Crystal	Space group	System	Method	Remark	Result	measured
ordered In0.5Ga0.5N	P-4m2, No. 115	-	DFT (PBE)	-	maximum phonon frequency at Γ (simulation cell) 592.5 1/cm; excess enthalpy over a mechanical mixture of F-43m GaN and F-43m InN 46.15 meV/atom	-
CaMnSi	P4/nmm	-	DFT-LDA	-	average DOS within approximately ±0.2 eV of the Fermi level 0.696 states/eV per atom; spin polarisation of the electronic states near the Fermi level -27.72 %; largest atomic spin magnetic moment 2.358 Bohr magnetons	ordered moment = 3.27 μB (powder, for Mn, neutron diffraction)
Ti2CaSrO6	I-42m, No. 121	-	DFT (PBE)	doubtful: the cell and its end members may not have kept one structure	excess enthalpy over a mechanical mixture of I4/mcm SrTiO3 and I4/mcm CaTiO3 7.117 meV/atom	-
InB2N3	Cm, No. 8	-	PET-MAD-S 1.6 (machine-learned potential)	-	ΔE_f -0.5 eV per atom	-
ordered HfS1.5Se0.5	Cm, No. 8	atomically thin sheet, 2 layers	HSE06 hybrid DFT	-	calculated band gap E_g 1.5 eV	-
GeSi5	Cm	neutral O interstitial, 36-atom cell	r2SCAN meta-GGA	-	max. displacement of host atoms 0.337 Å	-
PdPtAsI	R3m	sheet, 3 layers	optB88-vdW	-	average DOS within approximately ±0.2 eV of the Fermi level 0.430 states/eV per atom	-
BiAgBa (11-20) surface	P63/mmc, No. 194	9.8 Å film	HSE06 hybrid DFT	-	calculated band gap E_g 0.9 eV	-
ScHf3N4	Pm-3m, No. 221	-	DFT (PBE)	-	density 11.34 g/cm3; mean NN distance 2.267 Å; lattice constant a 4.534 Å; average nearest-neighbor distance around Hf (CN = 6) 2.267 Å; average nearest-neighbor distance around Sc (CN = 6) 2.267 Å	-
In3Pt2Mg	R3m, No. 160	gold incorporated on the platinum sublattice (next to 5 In and 3 Mg), 1 in 8	r2SCAN meta-GGA	doubtful: it includes the strain energy of another functional's geometry	ΔE_sub 0.8 eV	-
Al2Cu2Pt	-	thin film exposing the (001) face, about 13 Å thick ({110} on the underlying tetragonal axes), with Co for the outermost Cu	AM05	-	average DOS within approximately ±0.2 eV of the Fermi level 0.662 states/eV per atom; spin polarisation of the electronic states near the Fermi level -48.86 %; largest atomic spin magnetic moment 0.772 Bohr magnetons	-
alpha-SnO	P4/nmm	sheet, 3 layers	DFT-LDA	-	cleavage energy E_cl 0.6 J/m^2	-
Zr2PbBaO6	Amm2, No. 38	neutral missing oxygen atom (site 3 of 4), 30-atom cell, from the pure elements	DFT (PBEsol)	-	energy of formation 4.9 eV	-
Te8Se (1 0 0) surface	C2, No. 5	3.7 Å film	DFT (PBE)	-	electron affinity (EA) 3.9 eV	-
NbTiCN (11-20) surface	R3m, No. 160	4.6 Å film	DFT (PBEsol)	-	surface formation energy 3.3 J/m^2	-
ordered Ta0.5Nb0.5N (11-20) surface	P-6m2, No. 187	7.4 Å film	r2SCAN meta-GGA	-	work function Φ 4.4 eV	-
ordered PbSe0.25S0.75	-	atomically thin sheet	DFT (PBE)	doubtful: the cell and its end members may not have kept one structure	ΔE_mix vs. isostructural 2D PbSe and 2D PbS 7.531 meV/atom	-
SnMgCTe (11-20) surface	R3m, No. 160	5.8 Å film	DFT (PBE)	-	surface formation energy 0.1 J/m^2	-
ordered GaTe0.5Se0.5	R3m, No. 160	-	revPBE+D3(BJ)	-	calculated E_g^dir 0.337 eV	GaTe0.5Se0.5 (alloy, monoclinic, C2/m): band gap = 1.8 eV (nanostructure, photoluminescence)
NbWC2	P-6m2	neutral W-on-Nb antisite, 32-atom cell	r2SCAN meta-GGA	-	average displacement of first-nearest-neighbor atoms away from the defect site -0.031 Å; max. displacement of host atoms 0.069 Å	-
AlRu2Ti	P4/mmm, No. 123	neutral missing ruthenium atom, 32-atom cell	r2SCAN meta-GGA	doubtful	average DOS within approximately ±0.4 eV of the Fermi level 0.493 states/eV per atom	-
cubic barium chloride (1 1 1) surface	Fm-3m, No. 225	16.7 Å film	DFT (PBEsol)	-	electron affinity (EA) 1.7 eV	-
cubic BaZrO3	Pm-3m	neutral H interstitial, 35-atom cell	DFT (PBEsol)	-	max. displacement of host atoms 0.301 Å	-
indium antimonide-I (1 1 0) surface	-	11.7 Å film	DFT-LDA	-	ionization energy 4.8 eV	ionisation energy = 4.77 eV (single crystal, (110) face, 300 K, p-type, 5e14 cm-3, photoelectric emission)
GaTlSSe	P3m1, No. 156	atomically thin sheet, 2 layers	SevenNet-0+D3(BJ) (machine-learned potential)	-	cleavage energy E_cl 0.4 J/m^2	-
ThGe2	-	(001) film, about 10 Å thick, with Sc for the outermost Th	DFT (PBEsol)	-	mean NN distance 2.686 Å; thickness d from the bottommost to the topmost atom 8.111 Å; shortest interatomic distance between a substituted site and the remainder of the film 2.808 Å	-
anti-CdI2-type tantalum hemicarbide (10-10) surface	-	5.4 Å film	DFT (PBE)	-	surface formation energy 3.5 J/m^2	-
TiHf2N3 (1 0 0) surface	C2/m, No. 12	6.6 Å film	vdW-DF-cx	-	calculated band gap E_g 0.0 eV	-
MoTiTe3Se	-	atomically thin sheet	DFT-LDA	doubtful: it includes the strain energy of another functional's geometry	ΔE_f -0.4 eV per atom	-
Cs2SiF6	Fm-3m	Sb substituting for Si, 1 in 4	DFT (PBE)	-	M_tot per cell 1 Bohr magnetons; largest atomic spin magnetic moment 0.519 Bohr magnetons	-
Zn2MgO3	Cmc21, No. 36	nickel incorporated on the zinc sublattice (site 2 of 2), 1 in 8	DFT (PBE)	-	lattice constant a 3.299 Å; cell parameter along the b axis 17.07 Å; cell length c 5.213 Å; average nearest-neighbor distance at the 4-coordinate dopant site 1.995 Å; volume change per atom -0.344 %	-
NiTiSi2 (1 0 0) surface	Pmn21, No. 31	5.7 Å film	DFT (PBEsol)	-	surface formation energy 1.7 J/m^2	-